Compound; Symmetry; Case; Functional; Remark; Result; lab value
MnSrCl4; P2/m, No. 10; with the lattice vectors of CaMnCl4; rev-vdW-DF2; -; incompressibility 28 GPa; -
AlPt6Co; P4/mmm, No. 123; -; PET-OMat-S (machine-learned potential); -; average volume per atom 14.9 Å³ per atom; -
CuPdPt2Mg4; R-3m, No. 166; -; PET-OMat-S (machine-learned potential); -; average volume per atom 15.9 Å³ per atom; -
C7H16F3NO3S; P-1; at 1 GPa; PET-OMAD-S+D3(BJ) (machine-learned potential); -; average volume per atom 8.7 Å³ per atom; C7H16F3NO3S (P-1) at ambient pressure: volume = 10.01 Å³/atom (173 K, diffraction)
V2InN; P63/mmc; on the lattice of Ti2InN; v2-sregTM; -; DOS within ~0.2 eV of EF 0.899 states/eV per atom; -
SeO3; P-421c; -; r²SCAN+D3(BJ); -; median energy of optical transitions 8.164 eV; -
Cu2ZnSiS4; Ama2; -; r²SCAN; -; E_f -0.68 eV per atom; -
Sn2Ba3O7; Cmmm, No. 65; (100) biaxial strain, ε = -0.8%; GGA-PBEsol; -; average volume per atom 15.3 Å³ per atom; -
SnSi3O8; Cmmm, No. 65; -; HSE; -; calculated lowest direct bandgap 5.359 eV; -
Ga3In3P2As4; P3m1, No. 156; -; SG4; -; average volume per atom 24.4 Å³ per atom; -
Pt2Cr; Cmcm, No. 63; -; SevenNet-0 (machine-learned potential); -; E_f -0.24 eV per atom; -
YNaRbCsCl6; F-43m, No. 216; (001) biaxial strain, ε = -2.4%; MACE-MPA-0 (machine-learned potential); -; "strain energy 5.519 meV atom⁻¹; average in-plane stress (tensile positive) -1.220 GPa"; -
VTa2ZrS8; P2/m, No. 10; -; HSE06+D3(BJ); -; "DOS within ~0.4 eV of EF 0.176 states/eV per atom; spin polarization P close to the Fermi level -3.79 %; maximum spin magnetic moment on a single atom 1.786 μ_B"; -
δ-VPO5; -; -1% axial strain in the [001] direction; DD-r²SCANH; -; calculated energy band gap 4.60 eV; -
AlGaRh2Hf2; P-6m2, No. 187; -; HSE; without LO-TO splitting; top zone-centre optical mode 350 cm-1; -
wurtzite InSb; -; +3.38% [11-20]/[0001] shear strain; r²SCAN; -; "strain energy 2.135 meV atom⁻¹; shear stress σs 0.587 GPa"; -
Cu3PtMg4; P4/mmm, No. 123; -; r²SCAN; -; "elastic stiffness c33 112.9 GPa; elastic stiffness c44 74.45 GPa; ν_VRH 0.296; vL (polycrystal) 4.688 km s⁻¹; isotropic aggregate VS 2.523 km s⁻¹; elastic-constant Debye temperature TD 338.0 K"; -
Co6NiSn2Si2; P3m1; -; GGA-PBEsol; -; "DOS within ~0.4 eV of EF 1.012 states/eV per atom; spin polarization P close to the Fermi level -21.18 %; maximum spin magnetic moment on a single atom 0.954 μ_B"; -
GaZnRu2; I4/mmm, No. 139; -; SCAN+rVV10; doubtful: it includes the strain energy of another functional's geometry; E_f 0.02 eV per atom; -
SrTlF3; Pm-3m, No. 221; with the lattice vectors of TlYbF3; GGA-PBEsol; -; "strong-absorption onset (α = 10 μm⁻¹) 4.471 eV; reflectivity at 589 nm 9.673 %; n at 589 nm 1.903; extinction coefficient k at 589 nm 0.000; n at 193 nm 2.107; extinction coefficient k at 193 nm 0.889"; -
Hf6SnBi2; P-62m; -; HSE; -; "elastic stiffness c33 165.7 GPa; elastic stiffness c44 50.27 GPa; ν_VRH 0.339; vL (polycrystal) 3.651 km s⁻¹; isotropic aggregate VS 1.801 km s⁻¹; elastic-constant Debye temperature TD 212.3 K"; -
Pd6In2B; Fm-3m, No. 225; -; HSE03; -; DOS within ~0.2 eV of EF 0.319 states/eV per atom; -
Sn3SbO4F3; R3; -; HSE; -; "density ρ 4.813 g/cm3; mean nearest-neighbor separation 2.010 Å; lattice constant a 13.50 Å; unit-cell edge length c 3.927 Å; average distance from the Sb site to its 4 nearest neighbors 1.922 Å"; -
SnNiAu; P-62m, No. 189; (11-20) biaxial strain, ε = +1.6%; WC; -; calculated energy band gap 0.00 eV; -